DFT results

Task: estimate the r2SCAN result for La4P2Br3 (P-3m1).
Answer: bulk resistivity at room temperature 71 uOhm cm

Task: estimate the r2SCAN result for the (110) surface of Sr3Ga2O6 (I4/mmm).
Answer: surface energy per unit area 1.1 J/m²

Q: What does r2SCAN give for lead bismuth oxyiodide (Cmcm)?
A: The theoretical energy gap is 2.4 eV.
Measurements on PbBiO2I (I4/mmm) find a band gap of 1.9 eV.

Q: What does r2SCAN give for NpNi4Pt (F-43m)?
A: The V/N is 14 Å^3/atom.

Task: estimate the PBEsol result for Zr5Sn3 (P63/mcm) (wavelength: 1550, thickness: 10).
Answer: minimum plasma energy over polarizations 2.07 eV, second-largest principal plasma energy ħω_p as a fraction of the largest 0.67, reflectance at 1550 nm 60 %, −Re(ε)/Im(ε) at a wavelength of 1550 nm 0.00, L* 78 and red–green coordinate a* 0.00

Task: estimate the r2SCAN result for TiIr3Al2 (P-3m1).
Answer: CIELAB chroma C*ab 2, L* 72, red–green coordinate a* 2, CIELAB b* -1, minimum plasma energy over polarizations 1.31 eV and second-largest principal plasma energy ħω_p as a fraction of the largest 0.96

Task: estimate the r2SCAN result for BiPt2Te3 (P-3m1).
Answer: density ρ 10.44 g/cm3, energy relative to competing phases 1 meV/atom, E_coh per atom 3.81 eV per atom and density of states at the Fermi level 0.43 per eV per atom

Q: What does r²SCAN with the gap of HSE06, with independent particles give for Na4Sr2SiAs4 (Cc)?
A: The film extinction coefficient at 365 nm is 1.38 and the 365 nm refractive index (RI) of the film is 3.26.

Q: What does r2SCAN give for NiCr2S4 (C2/m)?
A: The modulus of rigidity is 55 GPa and the elastic modulus is 134 GPa.

Q: What does HSEsol give for Rb2Te5 (C2/m)?
A: The static k value is 22.

Q: What does r²SCAN+rVV10, from the Fermi surface give for CaAg6Ge2 (P4/mmm)?
A: The mean plasma frequency is 5.53 eV.

Task: estimate the r²SCAN+rVV10 result for InSb3Se6 (P21/m).
Answer: K0 27 GPa

Task: estimate the r²SCAN+rVV10 result for HgSn2Bi2 (I4/mmm).
Answer: density ρ 8.14 g/cm3, energy relative to competing phases 166 meV/atom, E_coh per atom 2.39 eV per atom and density of states at the Fermi level 0.34 per eV per atom

Q: What does r2SCAN give for the (312) surface of Ti5GeSi2 (Cmcm)?
A: The surface energy per unit area is 2.1 J/m².

Q: What does r²SCAN+rVV10 give for the (111) surface of Ti2AlSi3 (Amm2)?
A: The surface energy per unit area is 2.1 J/m².

Task: estimate the r²SCAN with the gap of HSE06, with independent particles result for BaCu2(AsO4)2 (P21/c).
Answer: film extinction coefficient at 365 nm 0.00 and 365 nm refractive index (RI) of the film 1.91

Task: estimate the r²SCAN+rVV10, for the best-conducting or the mean polarisation result for Zr2CuSb3 (P21/m) (remark: above a zero of ε1 at 0.33 eV that is too damped to count).
Answer: lowest plasmon energy (best-conducting or mean polarization) 16.81 eV

Task: estimate the r2SCAN result for La4P3Br (R-3m).
Answer: K0 63 GPa

Q: What does r2SCAN give for BaBAsO5 (P3121)?
A: The net magnetic moment μ is 0.0 μB/atom.

Q: What does G0W0 with the Bethe-Salpeter equation (from r²SCAN) give for CaSn2O4 (Imma)?
A: The G0W0-BSE energy of the first direct exciton is 2.75 eV and the theoretical excitonic binding energy entering the optical bandgap is 0.43 eV.

Task: estimate the r2SCAN result for the (11-20) facet of TmGaO3 (P63cm).
Answer: surface energy per unit area 1.0 J/m²

Q: What does Boltzmann equation in r²SCAN+U give for double perovskite Sr2NiUO6?
A: The relative contribution of phonon coherences to the lattice thermal conductivity at room temperature (BTE, r2SCAN+U) is 13.26 % and the mean relative phonon linewidth at room temperature (BTE, r2SCAN+U) is 3.16 %.

Task: estimate the r2SCAN result for the (10-17) surface of Sc2N (R-3m).
Answer: work function 3.0 eV

Task: estimate the r2SCAN result for SbAsTe3 (C2/m) (temperature: 900, carriers: electrons, doping: 19).
Answer: fraction of electron scattering due to polar phonons in the pure crystal at 900 K 80 %, inverse electron lifetime due to polar phonons in the impurity-free crystal at 900 K 90.4 per ps, electron conductivity σn at 900 K (10¹⁹ electrons/cm³, AMSET) 362 S/cm, electron DP constant 2.4 eV and clamped-ion permittivity ε∞ used for AMSET transport calculations 33.8

Task: estimate the r²SCAN+rVV10 result for anti-Th3P4-type La4Sb3.
Answer: K0 60 GPa

Q: What does r²SCAN+U give for Mo2O4(P2O7) (Pnma)?
A: The V/N is 14 Å^3/atom.
When it is measured, the volume is 13.79 Å³/atom (diffraction).

Task: estimate the r2SCAN result for the (310) facet of bismuth indate (Pna21).
Answer: surface energy per unit area 0.8 J/m²

Task: estimate the r2SCAN result for the (10-1) facet of double perovskite Sr2EuSbO6.
Answer: surface energy per unit area 1.2 J/m²

Task: estimate the r2SCAN result for Ca6Rh2In (Immm).
Answer: maximum local moment m_max 0.06 Bohr magnetons, magnetization 0.00 T and magnitude of the spin polarisation P at the Fermi energy 0.00 %

Q: What does r2SCAN give for Ti2CH (R-3m)?
A: The density ρ is 4.55 g/cm3, the energy relative to competing phases is 39 meV/atom, the E_coh per atom is 5.60 eV per atom and the density of states at the Fermi level is 0.56 per eV per atom.

Task: estimate the HSE06 result for Li2ZnSnTe4 (I-42m).
Answer: optical birefringence at a wavelength of 248 nm based on the HSE06 electronic structure 0.326 and n(248 nm, HSE06) 2.80

Task: estimate the r2SCAN result for BaZn2Si2O7 (Cmcm).
Answer: lattice thermal conductivity along the a axis at room temperature from the Boltzmann transport equation with r2SCAN 3.39 W m-1 K-1, lattice thermal conductivity along the b axis at room temperature (BTE, r2SCAN) 1.98 W m-1 K-1, c-axis lattice thermal conductivity at room temperature from the Boltzmann transport equation with r2SCAN 2.91 W m-1 K-1, phonon mean free path at 50% cumulative lattice thermal conductivity at room temperature (BTE, r2SCAN) 26.3 nm, isotopically pure average lattice thermal conductivity at room temperature (r2SCAN, BTE) 2.78 W m-1 K-1 and proportion of heat-carrying phonon scattering due to four-phonon interactions in an r2SCAN BTE calculation at room temperature 11.1 %